Task: estimate the MS-PBEl result for Au_Cu in orthorhombic Cu2O3Sr [Cmmm] (on 1 of 12 sublattice sites) (remark: doubtful: it includes the strain energy of another functional's geometry).
Answer: substitutional energy 1.49 eV

Q: What does AM05 give for orthorhombic Cr3MnRuV3 [Pmmm]?
A: The electronic density of states near the Fermi level (within about 0.4 eV) is 0.780 states/eV per atom.

Q: What does LDA give for Mo substituting for Ag in Ag2HgSnSe4 [Pmn21] (1 in 8) (remark: doubtful: it includes the strain energy of another functional's geometry)?
A: The substitutional energy is 1.86 eV.

Task: estimate the r2SCAN result for Pd4Te [P-421c].
Answer: electronic density of states near the Fermi level (within about 0.4 eV) 0.444 states/eV per atom, Voigt–Reuss–Hill shear modulus 27.90 GPa, Young's modulus E in the Hill approximation 78.47 GPa, elastic tensor component C11 175.2 GPa, elastic tensor component C12 118.2 GPa and elastic tensor component C13 130.1 GPa

Q: What does PBEsol give for the (11-20) surface of La4Te3S [R-3m] (10.9 Å film)?
A: The electronic density of states near the Fermi level (within about 0.2 eV) is 0.795 states/eV per atom.

Q: What does vdW-DF-C09 give for rhombohedral BaHfS3 [R-3c]?
A: The calculated smallest valence-to-conduction band gap at the same k-point is 1.066 eV.

Task: estimate the r2SCAN result for tetragonal KLiS [P4/nmm].
Answer: cell volume per atom 21.5 Å3/atom

Q: What does optB86b-vdW give for monoclinic Ni3PtSi4 [Pm]?
A: The electronic density of states near the Fermi level (within about 0.4 eV) is 0.288 states/eV per atom.

Q: What does SevenNet-0 (machine-learned potential) give for a neutral Zr vacancy (17-fold site) in Zr5Ge3O [P63/mcm] (36-atom cell, from the pure elements)?
A: The energy of formation is 2.30 eV.

Q: What does r²SCAN+SOC give for a neutral Pd vacancy (site 4 of 4) in TaPd9Ga2 [P4/mmm] (48-atom cell) (remark: doubtful: the cells may differ in a second way, such as a distortion that only some of them made, so their differences needn't come from the stated change)?
A: The electronic density of states near the Fermi level (within about 0.4 eV) is 0.358 states/eV per atom.

Task: estimate the HSE06 result for Ti2Nb2CN3 [C2/m] (remark: doubtful: it includes the strain energy of another functional's geometry).
Answer: enthalpy of formation -1.32 eV atom⁻¹

Q: What does rev-vdW-DF2 give for Ti11Sb5 [C2]?
A: The electronic density of states near the Fermi level (within about 0.4 eV) is 1.083 states/eV per atom.

Task: estimate the PET-OMAD-S (machine-learned potential) result for trigonal AlB2P2Sb [P3m1].
Answer: cell volume per atom 16.5 Å3/atom

Task: estimate the HSE06 result for a (10-10) film of Al3PdSi2Y3 (about 12 Å thick, orientation given in the ordered crystal's axes, with lutetium in place of the outermost yttrium).
Answer: E_vac − EF 3.16 eV

Q: What does r2SCAN give for a (11-20)-oriented rhombohedral Co5Ir2 surface [R-3m] (3.9 Å thick layer) (remark: doubtful: it includes the strain energy of another functional's geometry)?
A: The surface energy per unit area is 2.58 J m-2.

Q: What does PBEsol give for CaPb4Te4Se [I4/m]?
A: The enthalpy of formation is -0.65 eV atom⁻¹.

Task: estimate the MACE-MPA-0 (machine-learned potential) result for monoclinic Au6InSc2 [C2/m].
Answer: cell volume per atom 19.1 Å3/atom

Q: What does PBEsol give for tetragonal CoRuSi2Sr2 [P-4m2]?
A: The bulk elastic modulus is 34 GPa.

Task: estimate the HSE06 result for Ga_Ta in fergusonite O4TaY [C2/c] (on 1 of 4 sublattice sites).
Answer: calculated widest band gap in the vicinity of the Fermi level 3.920 eV, calculated E_gap (HOMO-LUMO) 1.841 eV, total spin magnetic moment of the cell 2 μ_B and largest on-site spin moment 0.758 μ_B
Experiment gives undoped O4TaY (C2/c) a band gap of 5.0 eV (transmittance).

Task: estimate the r2SCAN result for Ga substituting for Hf in rock-salt HfC [Fm-3m] (1 in 16).
Answer: electronic density of states near the Fermi level (within about 0.4 eV) 0.193 states/eV per atom

Q: What does r2SCAN give for a (10-10)-oriented hexagonal GeHf6Sn2 surface [P-62m] (6.5 Å thick layer)?
A: The electronic density of states near the Fermi level (within about 0.2 eV) is 1.170 states/eV per atom.

Q: What does LDA give for a neutral Se vacancy (next to 2 Ti and 1 Zr) in Zr2TiSn2Se10 [C2/m] (30-atom cell, from the pure elements)?
A: The energy of formation is 2.17 eV.

Task: estimate the vdW-DF3-opt1 result for a (110)-oriented alpha-Li2O surface (11.3 Å thick layer).
Answer: ionization energy 5.16 eV

Q: What does LDA give for a (110)-oriented tetragonal AgCu3 surface [P4/mmm] (7.6 Å thick layer)?
A: The E_vac − EF is 4.61 eV.